Compound & Space group & Functional & Volume per atom [Å³/atom] & measured \\
\hline
AlCdCl4 & P-1, #2 & r²SCAN+D4 & 27.5 & - \\
AlTiB4 & P6/mmm, #191 & r2SCAN meta-GGA & 8.5 & - \\
Al2IrOs & Fm-3m, #225 & r2SCAN meta-GGA & 13.4 & - \\
low-temperature orthorhombic sodium cyanide & Pmmn, #59 & HSE06 hybrid DFT & 16.2 & - \\
MoSiN2S & P3m1, #156 & r2SCAN meta-GGA & 13.0 & - \\
sodium hexafluoroaluminate & R-3, #148 & r²SCAN+rVV10 & 12.3 & Na3AlF6 (P21/c): volume = 11.72 Å³/atom (diffraction) \\
GaMgGeN3 & P21, #4 & HSE06 hybrid DFT & 11.6 & - \\
IrBa2SiC6 & P-6m2, #187 & r2SCAN meta-GGA & 16.1 & - \\
CdMg3Sr2As4 & Cm, #8 & r²SCAN+rVV10 & 24.9 & - \\
AuScGe & P63mc, #186 & DFT (PBEsol) & 18.2 & volume = 18.34 Å³/atom (diffraction) \\
ReAlSi & P4/nmm & r2SCAN meta-GGA & 13.5 & - \\
BaSb2Po5 & P4/mmm, #123 & r2SCAN meta-GGA & 37.9 & - \\
BiRhDy & P-62m, #189 & r2SCAN meta-GGA & 22.1 & - \\
Co3Cu2Be3Si & I4mm & r2SCAN meta-GGA & 9.4 & - \\
Bi2SrLi2 & I4/mmm, #139 & r2SCAN meta-GGA & 27.6 & - \\
Cu2Tl3Te6 & I4/mmm, #139 & r²SCAN+rVV10 & 30.2 & - \\